Computed values

When ordered Ba0.5Ca0.5CO3 (R-3, #148) is calculated with r2SCAN meta-GGA, the shear modulus G is 22 GPa and the elastic modulus (E) is 60 GPa. When ordered Hf1.5Zr0.5Ni (Fmm2, #42) is calculated with GGA-PBE, the shear modulus G is 24 GPa and the elastic modulus (E) is 67 GPa. We ran r2SCAN meta-GGA on MnThB4 (Cmmm, #65) and found that its shear modulus G is 163 GPa and its elastic modulus (E) is 372 GPa. When IrInCdS4 (Imma, #74) is calculated with r2SCAN meta-GGA, the shear modulus G is 34 GPa and the elastic modulus (E) is 91 GPa. When Cr3Si-type AlNb3 is calculated with r2SCAN meta-GGA, the shear modulus G is 32 GPa and the elastic modulus (E) is 90 GPa. When Pd2CsAs2 (I4/mmm, #139) is calculated with r2SCAN meta-GGA, the shear modulus G is 16 GPa and the elastic modulus (E) is 42 GPa. When Ac2O3 (P-3m1, #164) is calculated with r2SCAN+rVV10, the shear modulus G is 42 GPa and the elastic modulus (E) is 113 GPa. We ran r2SCAN meta-GGA on InZr2Hf2 (I4/mmm, #139) and found that its shear modulus G is 45 GPa and its elastic modulus (E) is 118 GPa. When Co6HfCeB4 (P6/mmm, #191) (no spin) is calculated with r2SCAN meta-GGA, the shear modulus G is 125 GPa and the elastic modulus (E) is 317 GPa. When Mo4HfSb4 (I4/m, #87) is calculated with r2SCAN meta-GGA, the shear modulus G is 78 GPa and the elastic modulus (E) is 193 GPa. When CuTiSi (Pnma, #62) is calculated with GGA-PBE, the shear modulus G is 77 GPa and the elastic modulus (E) is 197 GPa. When ZnRhRuV (P4/nmm, #129) is calculated with r2SCAN meta-GGA, the shear modulus G is 108 GPa and the elastic modulus (E) is 282 GPa. Experiment gives Li2Si2O5 (Ccc2) a Young's modulus of 122 GPa (polycrystal, 295 K, ultrasonic resonance). Experiment gives Li2Si2O5 (amorphous) a shear modulus of 30 GPa. We ran r2SCAN meta-GGA on Li2Si2O5 (Aem2, #39) and found that its shear modulus G is 43 GPa and its elastic modulus (E) is 108 GPa. When InRhLa (P-62m, #189) (no spin) is calculated with r2SCAN meta-GGA, the shear modulus G is 25 GPa and the elastic modulus (E) is 68 GPa. We ran r2SCAN meta-GGA on GaMnB (Cmmm, #65) and found that its shear modulus G is 92 GPa and its elastic modulus (E) is 224 GPa. We ran r2SCAN+rVV10 on PtHgCl6 (R-3, #148) and found that its shear modulus G is 14 GPa and its elastic modulus (E) is 36 GPa. When BiAuCa2 (Amm2, #38) is calculated with r2SCAN+rVV10, the shear modulus G is 16 GPa and the elastic modulus (E) is 43 GPa. When Mo3NaO6 (P2_1/m, #11) is calculated with r2SCAN+rVV10, the shear modulus G is 55 GPa and the elastic modulus (E) is 137 GPa. We ran r2SCAN meta-GGA on Ru2LuC2 (P-3m1, #164) and found that its shear modulus G is 104.3 GPa and its elastic modulus (E) is 271 GPa. We ran r2SCAN meta-GGA on MoW6TaHf (P-3m1, #164) and found that its shear modulus G is 106 GPa and its elastic modulus (E) is 282 GPa. We ran r2SCAN meta-GGA on ZnLi4N2 (Immm, #71) (no spin) and found that its shear modulus G is 24 GPa and its elastic modulus (E) is 63 GPa. When IrBaSbF (P4/nmm, #129) is calculated with r2SCAN meta-GGA, the shear modulus G is 37 GPa and the elastic modulus (E) is 95 GPa. When UIr2Si2 (I4/mmm) is calculated with r2SCAN meta-GGA, the shear modulus G is 119.3 GPa and the elastic modulus (E) is 295 GPa. We ran r2SCAN meta-GGA on WTiLi2O6 (R3, #146) and found that its shear modulus G is 70.1 GPa and its elastic modulus (E) is 177 GPa.